[AM05] NaAgI₆ (P1̄), +1.5% (001) biaxial strain (remark: doubtful: it relaxed to a cell whose proportions differ from the given one's by over 8%): orientationally averaged effective hole mass (harmonic average) = 0.225 m₀, strain energy = 0.756 meV per atom, avg. in-plane stress (+ = tension) = 0.195 GPa
[mTASK] HgZn₆Te₇ (R3m): electron band mass = 0.14 m₀
[rVV10] CaH₂S₂ (P3̄m1): incompressibility = 21 GPa
[DFT (r2SCAN)] Cd₂Sn₃S₃Se₂ (R3̄m): orientationally averaged effective hole mass (harmonic average) = 0.348 m₀
[rev-vdW-DF2] ordered Hf₀.₅Zr₀.₅SSe (P2/m): calculated band gap Eg = 0.3 eV
[DFT (r2SCAN)] LaAuGa₆ (P4/mmm), (001) biaxial strain, ε∥ = +3%, ε⊥ = 0: mean nearest-neighbour distance = 2.704 angstrom, smallest first-neighbour distance of lanthanum = 3.415 angstrom, longest La bond length in the first coordination shell = 3.512 angstrom
[DFT (r2SCAN)] Ag₅InF₈ (C2/m) (remark: doubtful): orientationally averaged effective hole mass (harmonic average) = 5.822 m₀
[GW (G0W0@PBE)] B1 KH: calculated lowest direct bandgap = 5.950 eV
[HSE12+SOC] ordered Ti₂IrSi₁.₅Ge₀.₅ (Immm): calculated band gap Eg = 0.0 eV
[DFT-PBEsol] ordered Hg₀.₅Zn₀.₅S₀.₅Se₀.₅ (R3m), +1.5% (0001) biaxial strain: strain perpendicular to the (0001) plane = -1.146 %
[BLYP] Bi3RuMn2O9 (C2/m): magnetic moment = 0.6 μB/atom
[hybrid DFT (HSE06)] VTi₂Si₂C₅ (P3m1), +1.5% (112̄0) biaxial strain: calculated band gap Eg = 0.0 eV
[PET-MAD-S 1.6 (machine-learned potential)] ordered HgSn₀.₅Si₀.₅As₂ (I4̄2m): ΔHf = 0.0 eV per atom
[DFT (r2SCAN)] Y₄LuP₅ (I4/m), (001) biaxial strain, ε∥ = +3%, ε⊥ = 0: mean nearest-neighbour distance = 2.826 angstrom, smallest first-neighbour distance of phosphorus = 2.826 angstrom, longest P bond length in the first coordination shell = 2.938 angstrom
[DFT-PBEsol] KCaTa₂O₆ (Cmmm): ΔHf = -2.9 eV per atom
[PET-OMat-S (machine-learned potential)] CrPt₁₂Zn₃ (P4/mmm): polycrystalline shear modulus in the Voigt-Reuss-Hill approximation = 68.16 GPa, modulus of elasticity (Hill average) = 180.6 GPa, C11 = 234.6 GPa, C12 = 137.4 GPa, C13 = 143.1 GPa, C33 = 231.7 GPa
[HISS] Ru5Rh3 (Im-3m): DOS within ~0.2 eV of EF = 0.399 states/eV per atom, spin polarisation of the electronic states near the Fermi level = -56.28 %, largest single-site spin moment (m_max) = 2.658 μ_B
[MS-B86bl] TiAl3-type Pd₃In, -2% (001) biaxial strain: cell volume per atom = 16 Å³/atom
[DFT (r2SCAN)] CoNi₆Sb (P4/mmm), -0.5% (110) biaxial strain: DOS within ~0.2 eV of EF = 0.920 states/eV per atom, spin polarisation of the electronic states near the Fermi level = -65.63 %, largest single-site spin moment (m_max) = 2.076 μ_B, strain energy = 0.697 meV per atom, avg. in-plane stress (+ = tension) = -1.690 GPa
[DFT (r2SCAN)] ilmenite LiNbO₃, under uniaxial strain of +2.25% in the [11̄00] direction: calculated lowest direct bandgap = 4.303 eV; vs measured: unstrained LiNbO3 (R3c): smallest direct gap 3.9 eV (single crystal, 298 K, direct transition)
[rVV10] C₄F₁₂O₅Sb₂ (C2/c): cell volume per atom = 14 Å³/atom; vs measured: volume 14.76 Å³/atom (diffraction)
[DFT-PBEsol] K₂Sn₂O₅ (C2/m): median optical excitation energy = 7.581 eV
[PET-OMat-S (machine-learned potential)] Be₃Zn₃S₄Te₂ (P3m1): cell volume per atom = 20 Å³/atom
[DFT-PBEsol] GaAsO₄ (P2₁/c) (remark: doubtful): direction-averaged optical dielectric constant = 4.776, directionally averaged long-wavelength refractive index = 2.186